Sc3In2N5 in R-3m, biaxial ε∥ = +1.5%, (0001) plane / PBEsol / lattice strain Δd/d0 of the (0001) planes -0.823 %
PbC3 in P-4m2 / PBEsol / mean atomic volume 11.8 Å³/atom
Ge2HfZrO6 in R3m, at 6 GPa / rev-vdW-DF2 / electron effective mass m* 0.67 mₑ
PbO in P4/nmm / r2SCAN+rVV10 / computed band gap Eg 1.97 eV [experiment: band gap = 1.8 eV (tetragonal alpha-PbO (litharge), single crystal, reflectivity)]
BaCaSn2O6 in P4/mmm / PBE (remark: without LO-TO splitting) / highest optical phonon frequency at Γ 741 cm-1
HgZnSSe in P3m1, biaxial ε∥ = +1%, (11-20) plane / PBEsol / lattice strain Δd/d0 of the (11-20) planes -1.067 %
Nb3AsP2 in Cm, biaxially strained by +2% in the (010) plane, cell otherwise fixed / r2SCAN / E_strained − E_unstrained 15.48 meV per atom / mean in-plane normal stress in the tension-positive convention 7.500 GPa
ScInO3 in R32, -0.8% uniaxial strain along [11-20] / PBEsol / computed lowest direct bandgap 3.102 eV
cubic BaZrO3 in Pm-3m, +2.4% biaxial strain in the (110) plane, other dimensions held / HSE06@PBE / computed lowest direct bandgap 5.031 eV [experiment: unstrained BaZrO3 (cubic perovskite, Pm-3m): smallest direct gap = 4.86 eV (UV-visible transmittance)]
Sc3Ta3Cd2 in P-4m2, biaxial ε∥ = +2%, (100) plane / PBE / mean atomic volume 20.6 Å³/atom
MgZnSnO4 in Imma, biaxial ε∥ = +1.6%, (001) plane / PBEsol / largest Zn–ligand distance in the first coordination shell 2.117 Å / lattice strain Δd/d0 of the (001) planes -2.300 %
KScZr2O6 in Amm2 / PBEsol / unit-cell parameter a 8.196 Å / lattice parameter b 5.684 Å / unit-cell parameter c 5.979 Å / ρ 4.322 g cm⁻³ / mean NN distance 2.085 Å / shortest K–neighbor distance in the first coordination shell 2.846 Å
full-Heusler FeCo2Ge / r2SCAN (remark: doubtful) / density of electronic states g(E) within roughly 0.2 eV on either side of the Fermi level 0.153 states/eV per atom / spin polarization near the Fermi level 96.96 %
Ca3CTe in Pm-3m, -1.5% axial strain in the [001] direction / PET-MAD-S 1.6 (machine-learned potential) / mean atomic volume 24.7 Å³/atom
KFe2Se2 in I4/mmm, external pressure of 1.5 GPa / RPBE (remark: doubtful) / mean atomic volume 19.8 Å³/atom
Ruddlesden-Popper Ba2ZrO4 in I4/mmm / CHGNet 0.3.0 (machine-learned potential) / bulk modulus K 100 GPa